Calculated properties

[PET-OMat-S (machine-learned potential)] Mg2Cd2CoCu3 [P4mm], 1 + 1 superlattice: Debye temperature from elastic constants = 271.1 K
[hybrid DFT (HSE06)] barium strontium magnesium selenide Ba2SrMgSe4 [No. 10]: E_f = -1.97 eV per atom
[DFT (LDA)] Ru2SiGe [Fm-3m], 1 + 1 superlattice: B0 = 272 GPa
[DFT (LDA)] InSb2Se, 2D sheet, two layers, parallel, Sb over In: density of states within about 0.2 eV of the Fermi energy = 0.360 states/eV per atom, interlayer binding energy of the bilayer = 0.431 J m-2
[SevenNet-l3i5 (machine-learned potential)] Pt-Cu-Au-In compound Pt4CuAuIn2 [No. 129], 2 + 2 superlattice: volume = 16.6 Å³/atom
[DFT (r2SCAN)] ScInAl2Sb4 [P3m1], 1 + 1 superlattice: density of states within about 0.4 eV of the Fermi energy = 0.281 states/eV per atom
[r²SCAN+rVV10] CdHgS2 [R-3m]: theoretical band gap = 0.00 eV
[DFT (r2SCAN)] CuHg2GaS4 [I-42m]: crystal density = 6.222 g cm⁻³, average nearest-neighbor distance = 2.372 Å, cell parameter a = 5.546 Å, c = 11.50 Å, average bond length from S to its 4 closest atoms = 2.437 Å
[DFT (r2SCAN)] Mn2CoIn [F-43m] (remark: not the ground state): 589 nm reflectivity = 51.98 %, refractive index at 589 nm = 3.148, refractive index at 193 nm = 1.481, absorption index k at 193 nm = 1.626
[DFT (r2SCAN)] Ag-Cd-In-Ga compound Ag2Cd2InGa [No. 6]: E_f = 0.03 eV per atom
[PBEsol+SOC] iron cobalt ruthenium germanide FeCoRuGe [No. 156], 3 + 3 superlattice: density of states within about 0.4 eV of the Fermi energy = 0.837 states/eV per atom, maximum local spin moment = 2.902 μ_B, largest single-atom μ_orb (magnitude) = 0.073 μ_B
[HSE06+D3(BJ)] TaSe2 [R-3m]: density of states within about 0.4 eV of the Fermi energy = 0.391 states/eV per atom
[HISS] AlCsAsH [No. 156] (remark: doubtful): effective mass of electrons = 0.42 m0
[DFT (r2SCAN)] MoWPt2Pd2 [Pmm2], 1 + 1 superlattice: volume = 15.0 Å³/atom
[DFT-PBEsol] lead hafnium oxide PbHfO3 [No. 38]: volume = 14.3 Å³/atom; vs measured: PbHfO3 (Pbam): volume 13.97 Å³/atom (diffraction)
[MEAM (force field)] MnFe [Cmcm]: volume = 12.2 Å³/atom